Calculated properties

Q: What does r2SCAN give for Ge1 Nb2 [I4/mcm, no. 140]?
A: The shear modulus G is 94 GPa and the Young's modulus of elasticity is 242 GPa.

Task: estimate the r2SCAN result for Nb3 W1 [Fm-3m, no. 225].
Answer: density 11.07 g/cc, formation energy with respect to competing phases 9 meV per atom, atomization energy per atom 6.84 eV per atom and N(EF) 1.06 per eV per atom

Q: What does r2SCAN give for O4 Sn1 Ti1 [Cmmm, no. 65]?
A: The electronic contribution to the dielectric constant from r2SCAN is 5.22.

Task: estimate the r2SCAN result for S1 Ta2 [Pbcm, no. 57].
Answer: √⟨v_F²⟩ 2.34 10⁵ m/s, a-axis plasma frequency 1.51 eV, intraband plasma frequency for b-axis polarisation 1.94 eV and plasma frequency ωp along c 1.32 eV

Q: What does r2SCAN give for Ge1 In1 Na1 Se4 [I-4, no. 82]?
A: The shear modulus G is 9 GPa and the Young's modulus of elasticity is 24 GPa.

Q: What does r2SCAN+U give for Y2FeCrO6 [P21/c]?
A: The incompressibility is 200 GPa.

Task: estimate the HSE06+D3 result for La3AlTe6 [Cmc21].
Answer: computed band gap 1.60 eV

Task: estimate the r2SCAN+U result for Ni3Fe2(HPO3)4(SeO3)2·2H2O [P-1, no. 2].
Answer: enthalpy of formation -1.47 eV per atom

Task: estimate the r2SCAN result for Ge1 O7 Y3 [C222_1, no. 20] (remark: the magnetic order is undecided).
Answer: maximum local moment m_max 0.42 μB, magnetization 0.08 T and magnetic energy difference ΔE = E_other − EFM (lowest-energy other order) 0.0 meV per magnetic atom

Q: What does PBEsol, with HSE06's band energies give for Ga2 Si1 Te1 [I-42d, no. 122]?
A: The electron mobility μn parallel to c (tetragonal, trigonal or hexagonal symmetry) is 130 cm² V⁻¹ s⁻¹.

Q: What does r2SCAN give for Ni3 Rh1 Zn4 [Pmmm, no. 47]?
A: The shear modulus G is 72 GPa and the Young's modulus of elasticity is 190 GPa.

Q: What does r2SCAN give for Ni2 Ti1 [Fd-3m, no. 227]?
A: The density is 7.47 g/cc, the formation energy with respect to competing phases is 100 meV per atom, the atomization energy per atom is 5.01 eV per atom and the N(EF) is 1.01 per eV per atom.

Task: estimate the r2SCAN result for ScGaO3 [C2/m] (remark: without LO-TO splitting).
Answer: maximum zone-center phonon frequency (no LO-TO splitting) 742 cm^-1

Task: estimate the r2SCAN result for Al2 C2 Nb3 Zr1 [P3m1, no. 156].
Answer: shear modulus G 116 GPa and Young's modulus of elasticity 283 GPa

Q: What does HSE06 give for Cu1 Hg1 In1 Te3 [Cm, no. 8]?
A: The computed minimum vertical gap between the valence and conduction bands is 0.53 eV, the density is 6.57 g/cc and the formation energy with respect to competing phases is 7 meV per atom.

Task: estimate the r2SCAN+rVV10 result for As2Te2S [R-3m].
Answer: enthalpy of formation -0.04 eV per atom

Q: What does a photodiode's simulation (drift-diffusion, with HSE06's gap and AMSET on r2SCAN's bands) give for irarsite (IrAsS) [P213] (wavelength: 405, thickness: 2000, diameter: 20, bias: 3, gap: HSE06, bands: semilocal)?
A: The PD bandwidth is 7.29 GHz, the quantum efficiency at a wavelength of 405 nm is 100 %, the bandwidth-efficiency product (BEP) is 7.29 GHz and the J_sat is 696.0 A/cm².

Task: estimate the r2SCAN+rVV10 result for Fe2 Si2 Th1 [I4/mmm, no. 139].
Answer: shear modulus G 93 GPa and Young's modulus of elasticity 220 GPa

Q: What does r2SCAN+DMFT at 600 K with no U on the anions give for Al1 N3 Sc2 Ti2 [P6_3/mmc, no. 194] (double counting: following, bands: r2scan, kelvin: 600, wavelength: 633)?
A: The Eg from paramagnetic DMFT optics is 0.0 eV, the R(633 nm) from DMFT is 48 %, the α(633 nm) from DMFT is 51.0 per μm, the ratio of DMFT to DFT optical spectral weight up to 0.5 eV is 98 %, the α_sol (flat metal surface, DMFT) is 51 % and the T_vis of a 10 nm film from DMFT is 30.4 %.

Task: estimate the r2SCAN result for Pd3Te2Se6 [R-3].
Answer: incompressibility 59 GPa

Q: What does r2SCAN give for Hf3 O1 Zn1 [Cmcm, no. 63]?
A: The 300 K resistivity of 8-nm-wide square nanowires calculated with the r²SCAN functional is 30.1 μΩ cm.

Q: What does r2SCAN give for the (2-1-11) facet of I1 Na1 Ni1 O6 [P312, no. 149] (spin polarisation off) (remark: may be polar)?
A: The surface energy is 1.06 J m-2.

Q: What does r2SCAN give for the (111) surface of MnTaO4 [P-1]?
A: The surface energy is 0.75 J m-2.

Q: What does r2SCAN give for Al2 Pd5 [Ibam, no. 72]?
A: The mean interband contribution to Im ε between 800 and 2500 nm is 37.9, the average C_abs/V of a small sphere in water (λ = 700–1350 nm) is 5.5 μm² per μm³ and the average C_abs/V of a small sphere in water (λ = 400–700 nm) is 19.1 μm² per μm³.

Task: estimate the r2SCAN result for the (111) surface of CrAl3 [I4/mmm].
Answer: work function 4.28 eV

Q: What does Boltzmann equation in r2SCAN+rVV10 give for Zn2SiO4-II?
A: The off-diagonal share of the lattice thermal conductivity at 300 K from r2SCAN Boltzmann transport is 2.55 %, the κL,max/κL,min at 300 K (r2SCAN, BTE) is 1.10, the lowest directional κL at 300 K (r2SCAN, phonon BTE) is 9.70 W m⁻¹ K⁻¹, the average relative linewidth ⟨Γ/ω⟩ at 300 K from the r2SCAN phonon Boltzmann equation is 1.33 % and the average κ_lat (r2SCAN+vdW, 300 K) is 10.01 W m⁻¹ K⁻¹.

Task: estimate the r2SCAN+rVV10 result for the (101) facet of Cr1 S3 Sm1 [Pnma, no. 62] (remark: 4f levels left out).
Answer: ionization energy 5.91 eV

Task: estimate the Boltzmann equation in r2SCAN, with Al's mass set to 69.7 result for CuAu-ordered InAlAs2 (temperature: 300, mass of: Al, mass: 69.7).
Answer: coherence fraction κC/(κP + κC) at 300 K from r2SCAN BTE calculations with one element's mass modified 0.19 %, Γ_4ph/Γ_total of heat-carrying phonons at 300 K (r2SCAN, BTE, mass of one element changed) 10.0 %, mean free path above which phonons carry half of the heat at 300 K (Boltzmann transport equation, r²SCAN, altered mass for one element) 202.7 nm, κL along a at 300 K (BTE, r2SCAN, one element's mass modified) 23.69 W m⁻¹ K⁻¹, b-axis lattice thermal conductivity at 300 K (BTE, r2SCAN) with the atomic mass of one element changed 23.69 W m⁻¹ K⁻¹ and phonon thermal conductivity in the c direction at 300 K from the BTE with r2SCAN force constants and one element assigned a different mass 19.21 W m⁻¹ K⁻¹

Task: estimate the r2SCAN+rVV10 result for PbSc2Te4 [Pnma].
Answer: electron effective mass for density of states calculations 0.95 m_0, hole density-of-states effective mass 0.54 m_0, smallest splitting between the lowest and next conduction bands near the conduction band minimum 0.00 eV, m*e along the lightest axis 0.59 m_0, electron effective mass in the heaviest direction 0.72 m_0 and splitting between the spin-up and spin-down conduction band minima 0.00 eV

Q: What does r2SCAN give for O2 Sr1 Zn1 [Pnma, no. 62]?
A: The dimensionless Fröhlich parameter α (electrons) is 1.63, the large electron polaron binding energy is 97.2 meV, the effective mass of the large electron polaron is 0.462 m_0, the Fröhlich hole–LO-phonon coupling constant α is 5.45, the hole Fröhlich polaron binding energy E_pol is 350.2 meV and the average LO phonon energy is 58 meV.

Q: What does HSE06 give for ZnGa2GeN4 [I-42m]?
A: The computed minimum vertical gap between the valence and conduction bands is 2.99 eV.
In the lab, ZnGa2GeN4 (alloy, P63mc) shows a band gap of 3.02 eV.

Task: estimate the HSE06+D3 result for K2Sb4S7 [C2/c].
Answer: enthalpy of formation -0.65 eV per atom